{"formula": "B2CSe", "sg": "I-42d", "xc": "DFT (PBEsol)", "remark": "doubtful", "static dielectric constant κ": 10.4}
{"formula": "rhombohedral AuFeF₆", "sg": "R3̄", "case": "+0.8% (101̄0) biaxial strain", "xc": "r2SCAN meta-GGA", "average volume per atom [A^3/atom]": 13.8}
{"formula": "orthorhombic Y₄S₃O₄", "sg": "Amm2", "xc": "SevenNet-0+D3(BJ) (machine-learned potential)", "average volume per atom [A^3/atom]": 16.8}
{"formula": "monoclinic GaAlInAs₂P", "sg": "Cm", "xc": "r2SCAN meta-GGA", "CBM effective mass [m₀]": 0.13}
{"formula": "YSc2InN4", "sg": "P4mm", "xc": "PET-OMAD-S+D3(BJ) (machine-learned potential)", "formation energy [eV atom⁻¹]": -1.55}
{"formula": "alpha-gallium oxide", "sg": "R3̄c", "case": "+3% (101̄0) biaxial strain", "xc": "DFT (PBEsol)", "lowest q = 0 optical phonon frequency ν_opt (minus sign if imaginary) [1/cm]": 132.7, "average lattice thermal conductivity at 300 K [W/(m·K)]": 8.413, "phonon thermal conductivity perpendicular to the c-axis at 300 K [W/(m·K)]": 7.951, "κ_L along the c axis at 300 K [W/(m·K)]": 9.338, "direction-averaged lattice contribution to the thermal conductivity at 300 K with every element isotopically pure [W/(m·K)]": 8.451, "experimental value": "unstrained Ga2O3 (β, C2/m): thermal conductivity 21 W/(m K), thermal conductivity 0.2 W/(cm K)"}
{"formula": "rhombohedral ordered AlP₀.₅As₀.₅", "sg": "R3̄m", "case": "(0001) in-plane biaxial strain of +2.4%, no out-of-plane cell relaxation", "xc": "PET-OMat-S (machine-learned potential)", "total energy per atom referenced to zero strain [meV per atom]": 13.04, "avg. in-plane stress (+ = tension) [GPa]": 4.612}
{"formula": "tetragonal AlCu₂Pt₂", "sg": "I4/mmm", "xc": "DFT (PBEsol)", "compression modulus [GPa]": 203}
{"formula": "zinc blende boron arsenide", "xc": "HSE06 hybrid DFT", "average volume per atom [A^3/atom]": 13.6, "experimental value": "volume 13.63 Å³/atom (diffraction)"}
{"formula": "rhombohedral SnRu₂Ba", "sg": "R3̄m", "xc": "DFT (PBEsol)", "formation energy [eV atom⁻¹]": 0.07}
{"formula": "hexagonal AlTaTi₆C₄", "sg": "P6̄m2", "xc": "DFT (PBEsol)", "density of electronic states g(E) within roughly 0.4 eV on either side of the Fermi level [states/eV per atom]": 0.466}
{"formula": "hexagonal Ni₆NbSi", "sg": "P6̄m2", "case": "at the lattice parameters of NbNi₆Ga", "xc": "SCAN+rVV10", "density of electronic states g(E) within roughly 0.2 eV on either side of the Fermi level [states/eV per atom]": 0.400}
{"formula": "orthorhombic MoTiSi", "sg": "Fmmm", "xc": "HSE06 hybrid DFT", "density of electronic states g(E) within roughly 0.2 eV on either side of the Fermi level [states/eV per atom]": 0.609}
{"formula": "hexagonal SnTiScN", "sg": "P6̄m2", "xc": "BEEF-vdW", "formation energy [eV atom⁻¹]": -1.11}
{"formula": "orthorhombic GaAlZn₄Ba₂Ge₂", "sg": "Amm2", "xc": "DFT (PBEsol)", "elastic Debye temperature θ_D [K]": 301.8}
{"formula": "rhombohedral ZnSrC₂O₆", "sg": "R3̄", "xc": "DFT (PBEsol)", "average volume per atom [A^3/atom]": 11.5}
{"formula": "tetragonal Nb₂TaTiGe₂", "sg": "P4mm", "xc": "MS-B86bl", "average volume per atom [A^3/atom]": 16.9}
{"formula": "hexagonal PtRhTi", "sg": "P6₃/mmc", "xc": "OFR2", "formation energy [eV atom⁻¹]": -0.81}
{"formula": "BeZnSi2Sb4", "sg": "I-4", "xc": "HSE06 hybrid DFT", "computed E_gap [eV]": 1.09}
{"formula": "TiMoS2Te2", "sg": "P3m1", "case": "+1.5% shear strain between [11-20] and [0001]", "xc": "rVV10", "lowest q = 0 optical phonon frequency ν_opt (minus sign if imaginary) [1/cm]": 21.40}
{"formula": "monoclinic In₂ZnS₂Se₂", "sg": "C2", "xc": "r2SCAN meta-GGA", "formation energy [eV atom⁻¹]": -0.79}
{"formula": "tetragonal AlNi₂Mo", "sg": "P4/mmm", "xc": "DFT (PBEsol)", "formation energy [eV atom⁻¹]": -0.33}
{"formula": "monoclinic Sn₃Ca₂As", "sg": "Cm", "xc": "HSE06 hybrid DFT", "formation energy [eV atom⁻¹]": -0.49}
{"formula": "cubic SnPt₄Zr", "sg": "F4̄3m", "xc": "MACE-MPA-0 (machine-learned potential)", "polycrystalline longitudinal elastic wave velocity v_l [km s⁻¹]": 4.016, "isotropic aggregate V_S [km s⁻¹]": 1.794, "elastic Debye temperature θ_D [K]": 230.8}